compound; space group; system; theory; V/N [A^3/atom]; expt.
AgV₃Se₆; P3̄1m, trigonal; without spin polarization; r²SCAN+rVV10; 20.4; -
Ag3AsO4; P-43n; -; r2SCAN; 14.5; volume 14.31 Å³/atom (diffraction)